Calculated properties

CrPt (Pmma, orthorhombic), -1% biaxial strain parallel to (001) by BEEF-vdW => density of states within about 0.4 eV of the Fermi energy 1.067 states/eV per atom, largest local magnetic moment (spin contribution) 2.345 Bohr magnetons [experimental value: unstrained CrPt (CuAu (L1_0) type, P4/mmm): ordered moment = 2.24 μB (for Cr, 298 K, neutron diffraction)]
Ti6Cd2C (Fm-3m) by r2SCAN => density of states within about 0.2 eV of the Fermi energy 1.046 states/eV per atom, spin polarisation of the electronic states near the Fermi level 33.16 %, largest local magnetic moment (spin contribution) 0.420 Bohr magnetons
MnAlSbS (R3m, rhombohedral) by r2SCAN+SOC (remark: not the ground state) => magnetization M 1.2 μ_B/atom
Ru6Al4SiGe (C2/m, monoclinic) by PBEsol => mean atomic volume 13 A^3/atom
CsIrF6 (R-3m, rhombohedral), uniaxial strain ε = +0.75% along [0001] by MACE-MPA-0 (machine-learned potential) => ΔE vs. the undeformed cell 0.097 meV per atom, σ_uniaxial (tensile > 0) 0.195 GPa
LaYMn4Si4 (Cmmm) by PET-OMat-S (machine-learned potential) => G_H 68.12 GPa, Hill-averaged Young's modulus 171.5 GPa, Poisson's ratio ν_H in the Hill approximation 0.259, longitudinal acoustic velocity (polycrystalline average) 6.066 km s⁻¹, v_t (polycrystal) 3.461 km s⁻¹, Debye temperature Θ_D from the average sound velocity 451.2 K
Mn4Se2STe (I-42m, tetragonal) by PBEsol (remark: not the ground state) => E_f -0.1 eV/atom
Mn4Rh4CoIr3Si4 (P-43m) by HSE06 => magnetization M 1.3 μ_B/atom
GaCdBi2 (Fm-3m, cubic) by PBEsol => E_f 0.1 eV/atom
MgCd2Hg2Te5 (Imm2, orthorhombic) by HSE06 => theoretical E_g^dir 1.056 eV
W5Al2CN2 (R-3m) by rMS-RPBEl (remark: doubtful: it includes the strain energy of another functional's geometry) => E_f 0.2 eV/atom
C7H8O2Te (P-1), -1.5% uniaxial strain along [010] by rVV10 => ΔE vs. the undeformed cell 0.254 meV per atom, σ_uniaxial (tensile > 0) -0.434 GPa
Ru4CoNi3 (Imm2, orthorhombic) by r2SCAN (remark: without LO-TO splitting) => highest-frequency Γ mode without LO–TO splitting 277 cm⁻¹
Ga2Al5As7 (R3m, rhombohedral) by PBEsol => theoretical E_g^dir 1.133 eV
CdS (R3m, rhombohedral) by PBEsol => K_0 61 GPa [experimental value: CdS (P63mc): bulk modulus = 62 GPa]
ZrMn6Ge6 (P6/mmm, hexagonal), magnetic moments in a 120° arrangement by HSE06 => magnetization M 0.0 μ_B/atom